DFT results

In₂SbAlN₄ (space group #82) by PBE => average volume per atom 15.3 Å^3/atom
Si2GeO6 (space group C2), +2.25% biaxial strain in the (001) plane by SevenNet-0 (machine-learned potential) => average volume per atom 14.2 Å^3/atom
cesium lithium cobalt fluoride (CsLiCoF₄) (space group #123) by PET-OMat-S+D3(BJ) (machine-learned potential) => average volume per atom 16.5 Å^3/atom
AgAuB₂C₂ (space group #164), -3% biaxial strain in the (0001) plane by rev-vdW-DF2 => average volume per atom 10.7 Å^3/atom
InGa₂AsSb₂ (space group #119) by SevenNet-l3i5+D3(BJ) (machine-learned potential) => average volume per atom 28.6 Å^3/atom
intermetallic GdRu₂ (space group #227), +1.2% biaxial strain in the (001) plane by PET-OMat-S (machine-learned potential) => average volume per atom 18.1 Å^3/atom
SnPb₂SiGe₄ (space group #38), +0.75% biaxial strain in the (010) plane by r2SCAN => average volume per atom 28.5 Å^3/atom
BaTiO3 (space group Amm2), -1.2% biaxial strain in the (001) plane by PET-MAD-S 1.6 (machine-learned potential) => average volume per atom 12.8 Å^3/atom; vs lab value: unstrained BaTiO3 (Amm2): volume = 12.87 Å³/atom (diffraction)
Ga₃P₂As (space group #9) by PBE => average volume per atom 22.1 Å^3/atom
alpha-Ti (space group P63/mmc), +1.5% uniaxial strain along [1-100] by LDA => average volume per atom 16.2 Å^3/atom; vs lab value: unstrained Ti (P63/mmc): volume = 17.66 Å³/atom (diffraction)
KNO2 (space group Imm2) by PBEsol => average volume per atom 18.4 Å^3/atom; vs lab value: KNO2 (Cm): volume = 18.41 Å³/atom (diffraction)
SiGe (space group I-4m2) by PBEsol => average volume per atom 21.5 Å^3/atom
CdHgSTe (space group R3m), at 1.5 GPa by PBEsol+D3 => average volume per atom 27.5 Å^3/atom
RbCd4As3 (space group R-3m), -1% biaxial strain in the (0001) plane by PBE => average volume per atom 27.9 Å^3/atom; vs lab value: unstrained RbCd4As3 (R-3m): volume = 26.70 Å³/atom (200 K, diffraction)
SiSn (space group #45) by rSCAN => average volume per atom 24.8 Å^3/atom
tetragonal PbVO₃, no spin by PBE+D3(BJ) => average volume per atom 11.6 Å^3/atom; vs lab value: PbVO3 (P4mm): volume = 13.49 Å³/atom (293 K, diffraction)
hafnium niobium molybdenum carbide (Hf₂Nb₂Mo₂C₅) (space group #8), +1.6% biaxial strain in the (001) plane by r2SCAN => average volume per atom 12.5 Å^3/atom
SnSi₂Ge₃ (space group #156), +1% biaxial strain in the (0001) plane by PBEsol => average volume per atom 24.0 Å^3/atom
Gd2O3 (space group P6/mmm) by PBEsol => average volume per atom 19.1 Å^3/atom; vs lab value: Gd2O3 (Ia-3): volume = 15.70 Å³/atom (diffraction)
mercury cadmium sulfide (HgCd₃S₄) (space group #6), at 4.5 GPa by LDA => average volume per atom 23.0 Å^3/atom
Ag₅HgSbO₆ (space group #163), -1.2% biaxial strain in the (11-20) plane by MACE-MPA-0 (machine-learned potential) => average volume per atom 15.1 Å^3/atom
Zn₅Se₄Te (space group #119), +1% biaxial strain in the (100) plane by SevenNet-0 (machine-learned potential) => average volume per atom 25.0 Å^3/atom
Ti₂Nb₂CN₃ (space group #47), -1% uniaxial strain along [010] by PBEsol => average volume per atom 10.0 Å^3/atom
SiPt (space group #119) by PBE => average volume per atom 15.9 Å^3/atom; vs lab value: SiPt (Pnma): volume = 14.95 Å³/atom (diffraction)